Calculated properties

Calculations on Ge2Ta4N3 (space group P-6m2) with r2SCAN yield an enthalpy of formation of -0.75 eV/atom.

With HSE06, we obtain for BeInAl2AsSe4 (space group P1) a calculated band gap Eg of 2.95 eV.

Calculations on the (102) surface of Mn3NiSb3 (space group Pnma) with r2SCAN yield a surface energy per unit area of 0.81 J/m2.

With r2SCAN, we obtain for the (201) Co₂Rh surface (space group C2/m, no. 12) a surface energy per unit area of 2.33 J/m2.

Calculations on Sb₄Si₃O₁₂ (space group I4̄3d, no. 220) with HSE06 yield a calculated band gap Eg of 5.35 eV.

With HSE06, we obtain for Ba₁₀(O₂)(PO₄)₆ (space group P1̄, no. 2) a calculated minimum direct band gap of 4.55 eV.

With r2SCAN, we obtain for CoIrB₄ (space group Pmm2, no. 25) a largest site-resolved magnetic moment of 0.58 μ_B, a magnetization of 0.00 T, an absolute DOS spin polarization at EF of 0.00 % and an energy of the lowest non-ferromagnetic order relative to the ferromagnetic state of -13 meV per magnetic atom.

Calculations on LiB₁₁C₃ (space group Ima2, no. 46) with r2SCAN yield a V/N of 7.0 Å³/atom.

With r2SCAN, we obtain for ZrTc2 (space group Fd-3m) an enthalpy of formation of -0.33 eV/atom.

Calculations on WIr₂ (space group P2₁/m, no. 11) with r2SCAN yield a G-modulus of 209 GPa and a Young's modulus of elasticity of 528 GPa.

With r2SCAN, we obtain for the neutral point defect V_N in Mg₃Sc₄N₆ (space group R3̄m, no. 166) (N-rich) a ΔEf of 3.40 eV.

With HSE06, we obtain for ZnGa₂SiN₄ (space group Pmn2₁, no. 31) a calculated minimum direct band gap of 4.17 eV.

Experiment gives Cu2In2O5 (Pna21) a volume of 11.85 Å³/atom (diffraction). Calculations on Cu₂In₂O₅ (space group Pna2₁, no. 33) with HSE06 yield a V/N of 11.9 Å³/atom.

Calculations on MgHfB4 (space group Immm) with r2SCAN yield a net magnetization of 0.00 μ_B/atom.

With r2SCAN, we obtain for Ti₉S₁₀ (space group Cm, no. 8) a V/N of 15.7 Å³/atom.

Calculations on Zr₂Tl (space group P6₃/mmc, no. 194) with r2SCAN yield an enthalpy of formation of -0.17 eV/atom.

Calculations on Y₃NpGe₃ (space group R3c, no. 161) with r2SCAN yield a V/N of 25.1 Å³/atom.

As measured, As2O3 (P21/c) has a density of 4020 kg/m³ (monoclinic (claudetite II)) and a cohesive energy of 4.1007 eV per atom (claudetite, 0 K). Calculations on claudetite As₂O₃ with r2SCAN yield a calculated density of 3.83 g/cm³, a decomposition energy (negative if stable) of -116 meV per atom and an atomization energy per atom of 4.12 eV/atom.

Calculations on Pd8Zr27N24 (space group R32) with r2SCAN yield a DOS at EF of 0.224 per eV per atom.

With HSE06, we obtain for KNbTeO₆ (space group P312, no. 149) a calculated minimum direct band gap of 3.83 eV.

With r2SCAN+rVV10, we obtain for AgHfF₇ (space group P2₁, no. 4) a G-modulus of 25 GPa and a Young's modulus of elasticity of 64 GPa.

With r2SCAN, we obtain for ordered GeSe₀.₂S₀.₈ (space group Cm, no. 8) a V/N of 26.7 Å³/atom.

Calculations on CrSb₂O₆(SO₄)₂ (space group R3̄, no. 148) with r2SCAN yield a net magnetization of 0.00 μ_B/atom.

With r2SCAN, we obtain for SmIrIn (space group P6̄2m, no. 189) an enthalpy of formation of -0.79 eV/atom.

Calculations on GaSiTe (space group R3̄m, no. 166) with the study of doping limits (r2SCAN+rVV10, against HSE06's band edges) yield a p-type Fermi-level pinning energy above the valence-band maximum of -0.87 eV and an EC − EF at the n-type doping limit of 0.25 eV.

With G0W0 with spin-orbit coupling, we obtain for Ga₅As₃S₃ (space group Pmm2, no. 25) a calculated band gap Eg of 1.94 eV.

Calculations on LiTi₂Ta₂N₅ (space group R3̄m, no. 166) with r2SCAN yield a K0 of 218 GPa.

With r2SCAN, we obtain for Tm₆AgTe₂ (space group P6̄2m, no. 189) (face: (0 0 1)) a weighted surface energy of the Wulff shape of 0.92 J/m2, a fraction of the Wulff shape covered by the predominant {hkl} family of 53 %, a Wulff shape flatness of 1, an elongation of the equilibrium crystal habit of 1.25, a sphericity of the equilibrium crystal shape of 0.94 and a formation energy ΔEf for a 5 nm crystallite of -0.518 eV/atom.

Calculations on CsCuZrSe₃ (space group Cmcm, no. 63) with r2SCAN yield a G-modulus of 24 GPa and a Young's modulus of elasticity of 59 GPa.

With r2SCAN, we obtain for AgGaSi₃H₂Cl₃ (space group C2/m, no. 12) an enthalpy of formation of -0.48 eV/atom.

Calculations on Ge₃SeS₂ (space group Pnma, no. 62) with r2SCAN+rVV10 yield an elongation of the equilibrium crystal habit of 1.42, a Wulff shape flatness of 1.22, a fraction of the Wulff shape covered by the predominant {hkl} family of 36 %, a weighted surface energy of the Wulff shape of 0.34 J/m2, a formation energy ΔEf for a 5 nm crystallite of -0.187 eV/atom and a sphericity of the equilibrium crystal shape of 0.87.

Calculations on Al2Si2O7 (space group Aea2) with r2SCAN yield a K0 of 60 GPa.